Computed values

PET-OMat-S (machine-learned potential) gives CoNi3GeSi [P3m1] an elastic stiffness c44 of 51.67 GPa, a Voigt-Reuss-Hill Poisson ratio ν_VRH of 0.370, a polycrystalline longitudinal sound velocity of 5.737 km/s, a transverse wave speed cT in a polycrystalline solid of 2.609 km/s and a Debye temperature derived from elastic moduli of 390.2 K.
Stillinger-Weber (force field) predicts that Hg4CdSeTe4 [I-4] has an elastic stiffness c44 of 19.55 GPa, a Voigt-Reuss-Hill Poisson ratio ν_VRH of 0.337, a polycrystalline longitudinal sound velocity of 2.924 km/s, a transverse wave speed cT in a polycrystalline solid of 1.452 km/s and a Debye temperature derived from elastic moduli of 151.8 K.
PET-OMAD-S (machine-learned potential) predicts that Mg2YCAs [P4mm] has an elastic stiffness c44 of 58.12 GPa, a Voigt-Reuss-Hill Poisson ratio ν_VRH of 0.217, a polycrystalline longitudinal sound velocity of 5.936 km/s, a transverse wave speed cT in a polycrystalline solid of 3.570 km/s and a Debye temperature derived from elastic moduli of 447.5 K.
GFN1-xTB (tight binding) predicts that wurtzite InN [P63mc] has an elastic stiffness c44 of 22.85 GPa, a Voigt-Reuss-Hill Poisson ratio ν_VRH of 0.335, an empirical-model Hv of 4.314 GPa, a polycrystalline longitudinal sound velocity of 4.326 km/s, a transverse wave speed cT in a polycrystalline solid of 2.157 km/s and a Debye temperature derived from elastic moduli of 277.9 K. In experiments on it, the Vickers hardness is 11.2 GPa and the Debye temperature is 660 K (298 K). In experiments on InN (P63mc), the C44 is 55 GPa (film, grazing-incidence inelastic x-ray scattering).
DFT-PBE gives Ba2Te3 [I41md] an elastic stiffness c44 of 4.95 GPa, a Voigt-Reuss-Hill Poisson ratio ν_VRH of 0.333, a polycrystalline longitudinal sound velocity of 2.581 km/s, a transverse wave speed cT in a polycrystalline solid of 1.292 km/s and a Debye temperature derived from elastic moduli of 126.3 K.
PET-OMat-S (machine-learned potential) predicts that CaMg2Sb2 [P-3m1] has an elastic stiffness c44 of 25.55 GPa, a Voigt-Reuss-Hill Poisson ratio ν_VRH of 0.246, a polycrystalline longitudinal sound velocity of 4.372 km/s, a transverse wave speed cT in a polycrystalline solid of 2.538 km/s and a Debye temperature derived from elastic moduli of 273.3 K. Experiment gives it a longitudinal speed of sound of 4.33 km/s (polycrystal) and a transverse speed of sound of 2.716 km/s (polycrystal).
PET-OMat-S (machine-learned potential) gives AlInN2 [R-3m] an elastic stiffness c44 of 104.4 GPa, a Voigt-Reuss-Hill Poisson ratio ν_VRH of 0.241, a polycrystalline longitudinal sound velocity of 7.255 km/s, a transverse wave speed cT in a polycrystalline solid of 4.239 km/s and a Debye temperature derived from elastic moduli of 635.1 K.
DFT-PBE predicts that ordered InP0.5Sb0.5 [P-4m2] has an elastic stiffness c44 of 29.88 GPa.
GFN1-xTB (tight binding) gives Ga4AlNAs4 [R3m] an elastic stiffness c44 of 24.63 GPa, a Voigt-Reuss-Hill Poisson ratio ν_VRH of 0.310, an empirical-model Hv of 4.205 GPa, a polycrystalline longitudinal sound velocity of 4.571 km/s, a transverse wave speed cT in a polycrystalline solid of 2.399 km/s and a Debye temperature derived from elastic moduli of 288.3 K.
rigid-ion Morse (force field) gives ordered Sn0.5Si0.5O2 [R-3m] an elastic stiffness c44 of 18.02 GPa, a Voigt-Reuss-Hill Poisson ratio ν_VRH of 0.368, a polycrystalline longitudinal sound velocity of 6.976 km/s, a transverse wave speed cT in a polycrystalline solid of 3.186 km/s and a Debye temperature derived from elastic moduli of 379.9 K.
MACE-MPA-0 (machine-learned potential) predicts that Sr3CaPtO6 [R-3c] has an elastic stiffness c44 of 51.69 GPa, a Voigt-Reuss-Hill Poisson ratio ν_VRH of 0.280, a polycrystalline longitudinal sound velocity of 5.240 km/s, a transverse wave speed cT in a polycrystalline solid of 2.896 km/s and a Debye temperature derived from elastic moduli of 391.9 K.
MACE-MPA-0 (machine-learned potential) gives ZrNiSi2 [P4/mmm] an elastic stiffness c44 of 75.44 GPa.
PET-OMat-S (machine-learned potential) predicts that GaAlAsSb [P3m1] has an elastic stiffness c44 of 26.32 GPa, a Voigt-Reuss-Hill Poisson ratio ν_VRH of 0.254, an empirical-model Hv of 4.808 GPa, a polycrystalline longitudinal sound velocity of 4.599 km/s, a transverse wave speed cT in a polycrystalline solid of 2.642 km/s and a Debye temperature derived from elastic moduli of 292.3 K.
PET-OMat-S (machine-learned potential) predicts that TaVC2 [R-3m] has an elastic stiffness c44 of 203.0 GPa, a Voigt-Reuss-Hill Poisson ratio ν_VRH of 0.237, a polycrystalline longitudinal sound velocity of 7.106 km/s, a transverse wave speed cT in a polycrystalline solid of 4.172 km/s and a Debye temperature derived from elastic moduli of 635.1 K.
PET-MAD-S 1.6 (machine-learned potential) predicts that MgCd5S3Se3 [P3m1] has an elastic stiffness c44 of 13.58 GPa, a Voigt-Reuss-Hill Poisson ratio ν_VRH of 0.365, a polycrystalline longitudinal sound velocity of 3.957 km/s, a transverse wave speed cT in a polycrystalline solid of 1.822 km/s and a Debye temperature derived from elastic moduli of 204.8 K.
SevenNet-0 (machine-learned potential) predicts that ScBiAlInO6 [R3] has an elastic stiffness c44 of 34.76 GPa, a Voigt-Reuss-Hill Poisson ratio ν_VRH of 0.308, a polycrystalline longitudinal sound velocity of 5.601 km/s, a transverse wave speed cT in a polycrystalline solid of 2.951 km/s and a Debye temperature derived from elastic moduli of 411.1 K.